monoclinic Ga2Al2N3As (space group Cm), +2% isotropic strain within the (010) plane; PET-MAD-S 1.6 (machine-learned potential); volume 14 Å³/atom
orthorhombic Mg3Hf2O7 (space group Cmc21), +4.5% isotropic strain within the (001) plane; PBEsol; volume 12 Å³/atom
rock-salt bismuth monoselenide; PET-MAD-S 1.6 (machine-learned potential); volume 29 Å³/atom [measured: volume = 26.87 Å³/atom (diffraction)]
Ti3Ga (space group I4/mmm); PBEsol; volume 16 Å³/atom [measured: Ti3Ga (P63/mmc): volume = 16.54 Å³/atom (diffraction)]